DFT results

Within PBE+D3(BJ), the (111) cubic Ag2O surface in #224 (10.9 Å thin film) (remark: doubtful: it includes the strain energy of another functional's geometry) is found to have a surface energy per unit area of 0.7 J/m2.
Within MACE-MPA-0 (machine-learned potential), InGaAl2P2N2 in #6 is found to have a G_VRH of 39.06 GPa, a VRH-averaged elastic modulus E of 104.0 GPa, a highest phonon frequency at q = 0 for the cell used in the calculation of 526.6 cm⁻¹, a mixing enthalpy with respect to Pm InGaAl2N4 and Pm InGaAl2P4 of 157.2 meV atom⁻¹, a polycrystalline Poisson's ratio ν (Hill average) of 0.331 and an empirical Vickers hardness estimate of 5.898 GPa.
Within DFT (PBE), the (001) zeta-Fe2N-type W2C surface (7.8 Å thin film) is found to have a vacuum work function of 3.9 eV. In experiments on W2C (phase not stated), the work function is 4.58 eV (Richardson constant 190 A/cm2K2).
Ta3Nb4VC5N3 in #8 was studied in DFT (r2SCAN), where its calculated energy gap equals 0.0 eV.
Within DFT (PBEsol), PtPb in P63/mmc is found to have an E_form of -0.2 eV per atom. Measurements on it find a formation enthalpy of -69 kJ/mol (give or take 0.034, by direct synthesis calorimetry).
Within hybrid DFT (HSE06), neutral antisite antimony on the bismuth sublattice (next to 1 Se and 5 Te) in a sheet of Bi3SbSeSTe4 (20-atom supercell) (remark: doubtful) is found to have a conduction band minimum below the vacuum level of 4.3 eV.
Within DFT (r2SCAN), a (110)-oriented surface of clausthalite (PbSe) (6.4 Å thin film) is found to have a calculated energy gap of 0.0 eV. Measurements on bulk PbSe (Fm-3m) find a band gap of 0.28 eV (300 K).
Within PET-OMAD-S (machine-learned potential), Nb substituting for Hf in HfZr3C4 in Pm-3m (1 in 4) is found to have a substitution energy of 0.4 eV.
NbMo in #141 was studied in DFT (PBE), where its DOS near E_F (about ±0.2 eV) equals 0.594 states/eV per atom.
Neutral antisite aluminum on the gallium sublattice (site 1 of 3) in Ga3AlO6 in #146 (40-site supercell, all Δμ = 0 relative to the elemental phases) was studied in MACE-MPA-0 (machine-learned potential), where its E_f equals -2.8 eV.
The (010) surface of SnGe5 in Imm2 (18.5 Å film, hydrogen-capped) was studied in DFT (r2SCAN) (remark: doubtful: it includes the strain energy of another functional's geometry), where its γ (relative to bulk and molecular H2) equals 0.379 J/m2.
Within DFT (PBE), MgZnO2 in #156 is found to have a cell volume per atom of 12 Å^3/atom.
Within r2SCAN+rVV10, the (001) CrMnAlSb surface in #4 (9.9 Å thin film) is found to have a DOS near E_F (about ±0.2 eV) of 0.593 states/eV per atom, a spin polarisation near the Fermi level of -27.89 % and a maximum site-projected spin moment of 3.598 μB.
A bismuth dopant on a tellurium site in In2CTe in #160 (1 out of 7) was studied in PBE+D4, where its DOS near E_F (about ±0.4 eV) equals 0.131 states/eV per atom.
zinc-blende TaC was studied in DFT (LDA), where its cell volume per atom equals 14 Å^3/atom. In the lab, TaC (Fm-3m) shows a volume of 11.04 Å³/atom (diffraction).
Within SCAN, dhcp Al in P63/mmc is found to have a cell volume per atom of 16 Å^3/atom. Experiment gives Al (Fm-3m) a volume of 16.60 Å³/atom (diffraction).
The (11-20) surface of NbSiC2 in R3m (8.0 Å film) was studied in DFT (PBEsol), where its vacuum work function equals 4.0 eV.
A neutral W interstitial in WMoO6 in Pc (32-atom cell, from the pure elements) was studied in DFT (r2SCAN), where its E_f equals -0.3 eV.
Mo substituting for Ti in TiNbRu2 in Fm-3m (25% Mo) was studied in DFT (PBEsol) (remark: doubtful), where its DOS near E_F (about ±0.4 eV) equals 1.063 states/eV per atom.
Within DFT (LDA), a freestanding sheet of Sn2Ge2SeTe3 in #6 (1L) (remark: doubtful) is found to have an IP of 4.2 eV.
Within DFT (PBE), the (100) Ni2PI surface in #31 (3.5 Å thin film) is found to have a DOS near E_F (about ±0.2 eV) of 0.620 states/eV per atom.
A neutral titanium monovacancy (site 3 of 3) in TlTi5Se8 in #12 (28-atom supercell) was studied in DFT (PBE), where its average displacement of first-nearest-neighbor atoms away from the defect site equals -0.032 Å and its maximum host-atom displacement Δr_max equals 0.629 Å.
The (11-20) surface of RuNi in R-3m (5.2 Å film) was studied in DFT (r2SCAN), where its surface energy per unit area equals 2.8 J/m2.
Within rev-vdW-DF2, a sheet of ZrSiTe in P4/nmm (2 layers) (remark: doubtful) is found to have a vacuum work function of 4.9 eV.
Within PW91, the (11-20) CdHgZnSe3 surface in #156 (6.3 Å thin film) (remark: doubtful: it includes the strain energy of another functional's geometry) is found to have a surface energy per unit area of 0.2 J/m2.
the (11-20) Ti2CN surface in #166 (6.1 Å thin film) was studied in DFT (PBE), where its DOS near E_F (about ±0.2 eV) equals 0.585 states/eV per atom.
Within PBE+D3(BJ), a freestanding sheet of HfSTe in #156 (3-layer slab) (remark: doubtful) is found to have a vacuum work function of 4.6 eV.
In3Ga2AsSb4 in #160 was studied in DFT (PBE), where its E_form equals -0.1 eV per atom.
Within SevenNet-l3i5 (machine-learned potential), Ti2HfCN2 in #164 is found to have a lowest zone-center optical phonon frequency (negative if imaginary) of 117.2 cm⁻¹.
Neutral interstitial oxygen in MoN in #194 ((0001) biaxial strain ε = -0.8%, 32-atom cell, Mo-rich limit) was studied in DFT (PBEsol), where its E_f equals 3.1 eV.
The (11-20) surface of wurtzite GaAs in P63mc (8.0 Å film) was studied in HSE06@PBE, where its conduction band minimum below the vacuum level equals 3.5 eV. In experiments on GaAs (F-43m), the electron affinity is 4.07 eV (p-type).
Neutral interstitial hydrogen in NbWSe4 in #187 (24-atom supercell) was studied in rVV10, where its maximum host-atom displacement Δr_max equals 0.057 Å.